{"formula": "YMnCrSi2", "sg": "#119", "case": "Cu_Mn, 1/5 substitution", "xc": "PBEsol", "substitution energy [eV]": 0.13}
{"formula": "C3Se2Cl4", "sg": "#11", "case": "V_C⁰ (next to 2 C), 36-atom supercell, referenced to the pure elements", "xc": "r2SCAN+rVV10", "formation energy [eV]": 2.17}
{"formula": "Mn2ZnGa", "sg": "#225", "case": "Ni_Mn, 1/16 substitution", "xc": "LDA", "density of states within about 0.4 eV of the Fermi level [states/eV per atom]": 0.758, "spin polarisation near the Fermi level [%]": -51.15, "net spin moment of the cell [μB]": 32.9, "largest spin moment on one atom [μB]": 2.417}
{"formula": "(100)-oriented Hf2TiGa2 surface", "sg": "#127", "case": "6.9 Å slab", "xc": "r2SCAN", "work function [eV]": 4.02}
{"formula": "HfSn3S2Se6", "sg": "P2/m", "case": "Te substituting for S, 1 in 4", "xc": "vdW-DF2", "remark": "doubtful: it includes the strain energy of another functional's geometry", "substitution energy [eV]": 0.74}
{"formula": "ScRhCu2", "sg": "P4/mmm", "case": "neutral Rh-on-Cu antisite, 32-atom cell", "xc": "r2SCAN", "mean outward shift of the defect site's first shell of neighbours [Å]": 0.012, "largest shift of a host atom [Å]": 0.073}
{"formula": "Ca2Ni", "sg": "Pnma", "case": "(010) surface, 5.9 Å film", "xc": "PBEsol", "remark": "doubtful", "density of states within about 0.2 eV of the Fermi level [states/eV per atom]": 0.583}
{"formula": "TiNiP", "sg": "#62", "xc": "HSE06", "density of states within about 0.4 eV of the Fermi level [states/eV per atom]": 0.438}
{"formula": "TiPtAuCu", "sg": "#119", "xc": "PET-MAD-S 1.6 (machine-learned potential)", "elastic constant C44 [GPa]": 83.52, "Poisson's ratio (Hill average)": 0.357, "longitudinal speed of sound in a polycrystal [km/s]": 4.154, "transverse speed of sound in a polycrystal [km/s]": 1.956, "elastic Debye temperature [K]": 266.6}
{"formula": "(010)-oriented UCoGe surface", "sg": "#62", "case": "8.7 Å slab", "xc": "rVV10", "density of states within about 0.2 eV of the Fermi level [states/eV per atom]": 1.393, "spin polarisation near the Fermi level [%]": 53.18, "largest spin moment on one atom [μB]": 1.108}
{"formula": "(110)-oriented Mg2ZnN2 surface", "sg": "#139", "case": "8.8 Å slab", "xc": "PBEsol", "ionization energy [eV]": 4.39}
{"formula": "Ba3HfTi2O9", "sg": "P-3m1", "xc": "HSE06", "computed widest gap near the Fermi level [eV]": 3.710, "computed gap between filled and empty levels [eV]": 3.710}
{"formula": "Mg3MnO4", "sg": "I4/mmm", "case": "(100) surface, 8.5 Å film", "xc": "HSE06", "remark": "not the ground state", "mean distance to the nearest neighbour [Å]": 2.098, "distance between the film's outermost nuclei [Å]": 6.526, "shortest distance between two atoms [Å]": 2.070}
{"formula": "Ca6Ag16N", "sg": "#229", "case": "Ca_i⁰, 46-atom supercell", "xc": "r2SCAN", "remark": "doubtful: the result may have an error that comes from the set-up or the analysis", "largest shift of a host atom [Å]": 2.289}
{"formula": "(110)-oriented Pd2AuBi surface", "sg": "#225", "case": "4.6 Å slab", "xc": "PBEsol", "work function [eV]": 4.59}
{"formula": "palladium", "sg": "#63", "xc": "r2SCAN", "volume [Å³/atom]": 15.0, "experiment": "Pd (Fm-3m): volume = 14.75 Å³/atom (diffraction)"}
{"formula": "Mg3Hg2Se5", "sg": "I-4m2", "case": "P substituting for Se (next to 4 Hg), 1 in 25", "xc": "PBEsol", "remark": "doubtful", "substitution energy [eV]": 1.30}
{"formula": "La2Ni2O5", "sg": "#15", "xc": "r2SCAN", "lattice constant a [Å]": 7.826, "lattice constant b [Å]": 7.758, "lattice constant c [Å]": 7.489}
{"formula": "Hg2ZnTe3", "sg": "#119", "case": "Bi_Te (next to 4 Hg), 1/15 substitution", "xc": "HSE06", "computed widest gap near the Fermi level [eV]": 0.281, "computed gap between filled and empty levels [eV]": 0.000}
{"formula": "ordered Sc2Al0.5In0.5Si2", "sg": "#83", "xc": "r2SCAN", "bulk modulus [GPa]": 101}
{"formula": "(010)-oriented IrIn3 surface", "sg": "#63", "case": "9.6 Å slab", "xc": "optPBE-vdW", "density of states within about 0.2 eV of the Fermi level [states/eV per atom]": 0.511}
{"formula": "(110)-oriented Fe3Pt2Ni5 surface", "sg": "#123", "case": "7.3 Å slab", "xc": "HSE06", "computed band gap [eV]": 0.00}
{"formula": "SnSi3C", "sg": "#44", "case": "Ge_C (next to 4 Sn), 1/10 substitution", "xc": "SG4", "density of states within about 0.4 eV of the Fermi level [states/eV per atom]": 0.131}
{"formula": "NiSe2O5", "sg": "C2/c", "xc": "optB88-vdW", "largest spin moment on one atom [μB]": 1.560}
{"formula": "Fe4Pt2Pd2Ni", "case": "(100) film, about 11 Å thick (on the ordered crystal's own axes)", "xc": "HSE06", "density of states within about 0.2 eV of the Fermi level [states/eV per atom]": 0.373, "spin polarisation near the Fermi level [%]": -52.48, "largest spin moment on one atom [μB]": 3.508}
{"formula": "Ca5Ga2N4", "sg": "#14", "case": "Sc_Ca (site 3 of 3), 1/20 substitution", "xc": "HSE06", "remark": "doubtful: it includes the strain energy of another functional's geometry", "substitution energy [eV]": -2.17}
{"formula": "B2 cobalt aluminide", "case": "vanadium dopant on an Al site, 1/16 substitution", "xc": "r2SCAN", "lattice constant a [Å]": 2.826, "mean distance from the doped site to its 8 nearest neighbours [Å]": 2.418, "change in volume per atom [%]": 0.283}
{"formula": "HfNb2V3N6", "sg": "P3m1", "case": "neutral Hf-on-Nb antisite (site 2 of 2), 48-atom cell, from the pure elements", "xc": "HSE06", "remark": "doubtful: it includes the strain energy of another functional's geometry", "formation energy [eV]": -0.47}
{"formula": "ordered In0.5Ga0.5S0.5Te0.5", "case": "Sn_Ga in a sheet, 1/9 substitution", "xc": "PBEsol", "remark": "doubtful", "work function [eV]": 5.37}
{"formula": "MoFeRh14", "sg": "#123", "case": "Ag_Rh (site 2 of 5), 1/28 substitution", "xc": "r2SCAN", "remark": "doubtful", "lattice constant a [Å]": 5.401, "lattice constant c [Å]": 7.601, "mean distance from the doped site to its 12 nearest neighbours [Å]": 2.751, "change in volume per atom [%]": 0.697}
{"formula": "ordered AlP0.5As0.5", "sg": "#166", "case": "As_P⁰, 32-atom supercell", "xc": "LDA", "density of states within about 0.4 eV of the Fermi level [states/eV per atom]": 0.330}
{"formula": "LiH2N", "sg": "C2/c", "case": "sheet, 3 layers", "xc": "HISS", "electron affinity [eV]": 0.93}